A neutral S vacancy (next to 3 Cr and 1 Cu) in CuCoCr4S8 [F-43m] (28-atom cell) was studied in r2SCAN meta-GGA, where its mean outward shift of the defect site's first shell of neighbours equals 0.240 Å and its largest shift of a host atom equals 0.539 Å.

Within r2SCAN+SOC, AgGa2La8 [C2/m, monoclinic] (remark: doubtful: it includes the strain energy of another functional's geometry) is found to have a formation energy of -0.30 eV per atom.

The (001) surface of IrRh2 [I41/amd] (11.4 Å film) was studied in HSE06 hybrid DFT, where its density of states within about 0.2 eV of the Fermi level equals 0.953 states/eV per atom.

Ga substituting for Sn in MgAg2SnTe4 [I-4] (1 in 5) was studied in HSE06 hybrid DFT, where its computed widest gap near the Fermi level equals 1.111 eV and its computed gap between filled and empty levels equals 0.000 eV.

the HfMoNiTi (110) surface [F-43m, cubic] (thickness t = 4.4 Å) was studied in HSE06 hybrid DFT, where its work function equals 4.00 eV.

A neutral manganese-on-gallium antisite defect (MnGa) in CuGa2MnRh2Ti2 [P-4m2, tetragonal] (32-atom cell, chemical potentials of the pure elements) was studied in r2SCAN+rVV10, where its formation energy equals 1.12 eV.

Within DFT (PBEsol), cadmium replacing copper (CdCu) in L12 CuPd3 (1 of 8 replaced) is found to have a density of states within about 0.4 eV of the Fermi level of 0.926 states/eV per atom.

Antimony replacing tin (SbSn) in Ni2SnTi [Fm-3m, cubic] (1 of 8 replaced) was studied in r2SCAN+SOC, where its substitution energy equals 0.16 eV.

the CuMnSrTe3 (001) surface [P2_1/m, monoclinic] (thickness t = 9.0 Å) was studied in DFT-LDA, where its magnetic moment equals 0.68 μB per atom.

Mo3TaW [I4mm, tetragonal] was studied in vdW-DF2, where its density of states within about 0.4 eV of the Fermi level equals 0.464 states/eV per atom.

ILiO3 [P3, trigonal] was studied in DFT (PBEsol), where its computed widest gap near the Fermi level equals 3.299 eV and its computed gap between filled and empty levels equals 3.299 eV. Experiment gives ILiO3 (P63) a band gap of 4.0 eV (298 K).

the ordered AlP0.2Sb0.8 (100) surface [I-4, tetragonal] (thickness t = 19.0 Å) was studied in mTASK, where its electron affinity equals 4.09 eV.

GaLaPd4 [Cmmm, orthorhombic] was studied in HSEsol, where its density of states within about 0.4 eV of the Fermi level equals 0.261 states/eV per atom.

Within evGW0@r2SCAN, the (100) surface of CaAl2Se4 [I422] (7.4 Å film) is found to have a computed band gap of 5.35 eV.

the In2S3 (100) surface [P2_1/m, monoclinic] (thickness t = 12.4 Å) was studied in TASK, where its computed band gap equals 1.82 eV. Experiment gives bulk In2S3 (I41/amd) a band gap of 2.12 eV (powder, optical characterisation).

Within HSE06 hybrid DFT, the (101) surface of TaW4Mo5 [P4/mmm] (6.2 Å film) (remark: doubtful: it includes the strain energy of another functional's geometry) is found to have a surface energy of 3.95 J/m².

Within r2SCAN meta-GGA, indium replacing zinc (InZn) in chalcopyrite GeP2Zn [I-42d, tetragonal] (1 of 10 replaced) is found to have a lattice constant a of 5.471 Å, a lattice constant c of 10.80 Å, a mean distance from the doped site to its 4 nearest neighbours of 2.525 Å and a change in volume per atom of 1.591 %.

Within HSE06 hybrid DFT, aluminum replacing tantalum (AlTa) in O5Ta2 [Pmmn, orthorhombic] (with 12.5% aluminum) (remark: doubtful: the moment doesn't fit the electron count, so bands are partly filled on this k-mesh) is found to have a computed widest gap near the Fermi level of 2.059 eV, a computed gap between filled and empty levels of 0.000 eV, a net spin moment of the cell of 1.499 μB and a largest spin moment on one atom of 1.047 μB. Experiment gives undoped O5Ta2 (phase not stated) a band gap of 3.9 eV.

Within HSEsol, sulfur replacing phosphorus (SP) in PPt6Y2 [C2/m, monoclinic] (with 25% sulfur) is found to have a density of states within about 0.4 eV of the Fermi level of 0.294 states/eV per atom.

Within MACE-MPA-0 (machine-learned potential), the As2FeU (100) surface [P4/nmm, tetragonal] (thickness t = 3.9 Å) is found to have a surface energy of 0.96 J/m².

Within DFT (PBEsol), AuNiSr3 [C2/m, monoclinic] is found to have an elastic Debye temperature of 151.6 K.

Within MACE-MPA-0 (machine-learned potential), Sc2HfIn3 [P4/mmm] is found to have a bulk modulus of 76 GPa.

Within r2SCAN meta-GGA, the (110) surface of V5Cr3 [P4/mmm] (4.1 Å film) is found to have a work function of 4.73 eV.

The (110) surface of Ir4Rh5Ni [P4/mmm] (5.7 Å film) was studied in r2SCAN meta-GGA, where its magnetic moment equals 0.12 μB per atom.